Computed values

MnNi [Cmmm] by PBEsol (remark: doubtful) => magnetic moment 0.74 μB/atom
ScTi2N [#160] by MACE-MPA-0 (machine-learned potential) => Hill shear modulus 64.41 GPa, VRH-averaged elastic modulus E 165.9 GPa, c11 263.0 GPa, c12 85.63 GPa, c13 62.69 GPa, c33 233.1 GPa
C4H6N4O4 [#148], under an applied pressure of 4 GPa by rVV10 => atomic volume 8.0 Å³ per atom [experiment: C4H6N4O4 (R-3) at ambient pressure: volume = 9.41 Å³/atom (293 K, diffraction)]
Ni3Ti5 [#229] by PET-OMat-S (machine-learned potential) => atomic volume 14.2 Å³ per atom
HfSnTe4 [P-3m1] by MGGAC (remark: doubtful: so small a gap may close between the k-points) => calculated Eg 0.03 eV
Zr2SrBaO6 [#44], +2% strain along [100], no Poisson relaxation by PET-MAD-S 1.6 (machine-learned potential) => strain energy 4.686 meV atom⁻¹, uniaxial stress σ (positive in tension) 5.133 GPa
Fe3YBa2O8 [#123], under biaxial strain of -1.5% in the (100) plane by PBEsol (remark: doubtful) => strain energy 4.642 meV atom⁻¹, mean biaxial stress (tension positive) -3.970 GPa
AuCaF5 [#2] by PBEsol => a-axis lattice constant 4.279 Å, lattice constant c 5.907 Å, volumetric mass density 4.503 g/cc, mean distance to the closest neighbouring atom 1.986 Å
BiNbO4 [P-1], +0.5% biaxial strain in the (010) plane by r2SCAN => electron effective mass 1.10 m_e
UV2O6 [C2/m] by r2SCAN => largest local magnetic moment (spin contribution) 1.403 μB
BaTeCl6 [#5] by DD-r2SCANH => calculated minimum direct energy gap 3.686 eV
Sr3Mg2Li2As4 [P-3m1] by WC (remark: doubtful: it includes the strain energy of another functional's geometry) => ΔEf -1.09 eV per atom